SOGGA gives TaNi2 [Cmcm, no. 63] (fixed TaPt2 cell) a DOS near EF (about ±0.4 eV) of 0.548 states/eV per atom.
HSE06+D3 gives ordered In0.5Ga0.5Se [P3m1, no. 156] (shear strain of +1.5% between the [11-20] and [0001] directions) an average distance from each atom to its closest neighbor of 2.552 Å, a d_min(In–first shell) of 2.606 Å and a maximum distance from In to its first-shell neighbors of 2.622 Å.
PET-OMat-S (machine-learned potential) gives Ta2VSi6 [C222, no. 21] a cell volume per atom of 14 Å^3/atom.
DFT-PBEsol predicts that PtGaGe [F-43m, no. 216] has a bulk modulus of 131 GPa.
Experiment gives unstrained Mn2AlB2 (Cmmm) a volume of 9.35 Å³/atom (diffraction). DFT (r2SCAN) predicts that Mn2AlB2 MAB phase [Cmmm] (+3% biaxial strain in the (001) plane) has a cell volume per atom of 9 Å^3/atom.
DFT (r2SCAN) gives Cu2Sc2SO3 [Cm] a crystal density of 4.548 g/cm³, an average distance from each atom to its closest neighbor of 1.963 Å, a lattice constant a of 11.41 Å, a unit-cell parameter b of 3.337 Å, a cell parameter along the c axis of 5.707 Å and a ∠(a, c) of the conventional cell of 92.86 °.
DFT (r2SCAN) predicts that Li7TaO6 [R3, no. 146] (biaxially strained by -0.75% in the (11-20) plane) has a softest optical mode frequency at q = 0 (negative if unstable) of 185.8 cm⁻¹, a ⟨ε∞⟩ of 3.239 and an isotropically averaged refractive index n(λ → ∞) of 1.800.
DFT (r2SCAN) predicts that InHfZn [I4mm, no. 107] has a cell volume per atom of 19 Å^3/atom.
DFT (r2SCAN) gives ordered Ga0.5Al0.5P [C2/m, no. 12] (pressure: 1 GPa) a lattice constant a of 13.04 Å, a unit-cell parameter b of 3.837 Å, a cell parameter along the c axis of 6.643 Å, a crystal density of 3.216 g/cm³, an average distance from each atom to its closest neighbor of 2.292 Å and a d_min(Ga–first shell) of 2.379 Å.
DFT (r2SCAN) gives ZrTiAg [P4/mmm, no. 123] a c-axis resistivity–mean free path product of 16.79 10⁻¹⁶ Ω m².
hybrid DFT (HSE06) gives NbRuPtAl [I-4m2, no. 119] a cell volume per atom of 15 Å^3/atom.
DFT-PBEsol gives Sr4PoS3 [Pm-3m, no. 221] a speed of sound (longitudinal, polycrystalline) of 4.271 km/s, a polycrystalline transverse sound velocity of 2.513 km/s and a θD^el of 267.2 K.
PET-OMAD-S (machine-learned potential) gives ScAgO2 [P63/mmc] (-0.5% biaxial strain in the (0001) plane) a cell volume per atom of 13 Å^3/atom.
DFT-PBEsol predicts that CuRh2Pt [I4/mmm, no. 139] (fixed IrRh2Pt cell) has a room-temperature resistivity of 15 micro-ohm cm.
DFT-PBEsol gives Sr2NBr [R3m] a static k value of 14.
B1WC predicts that ordered Mg0.5Hg0.25Zn0.25Te [Pmm2, no. 25] (fixed Cd2HgZnTe4 cell) has a calculated minimum vertical band gap of 1.849 eV.
r2SCAN+D3(BJ) gives ordered MgS0.8Te0.2 [I-4m2, no. 119] an E_form of -1.5 eV/atom.
PET-MAD-S 1.6 (machine-learned potential) predicts that BeAgAuGeS4 [I-4] has an E_form of -0.4 eV/atom.
DFT (r2SCAN) predicts that TaV3CN3 [P4mm] has an E_form of -1.0 eV/atom.
DFT (r2SCAN) gives BaSnZnSb2 [Cmc21, no. 36] (pressure: 2 GPa) a lattice constant a of 4.724 Å, a unit-cell parameter b of 17.53 Å, a cell parameter along the c axis of 7.287 Å, a crystal density of 6.219 g/cm³, an average distance from each atom to its closest neighbor of 2.933 Å and a d_min(Sn–first shell) of 2.950 Å.
HSE06+BSE predicts that Mg2SSe [I-42d] (-2% biaxial strain in the (001) plane) has a n_BSE(589 nm) of 2.326.
PBE0 gives CdHg3SSeTe2 [Cm] (remark: doubtful: it includes the strain energy of another functional's geometry) an energy relative to the composition-weighted average of Cd4SSeTe2 and Hg4SSeTe2 in their P-42m forms of 5.773 meV/atom.
DFT (r2SCAN) predicts that Zr4GaZnC2 [P-6m2, no. 187] has a cell volume per atom of 17 Å^3/atom.
SevenNet-0 (machine-learned potential) gives ScZrO [P4/nmm, no. 129] a bulk modulus of 128 GPa.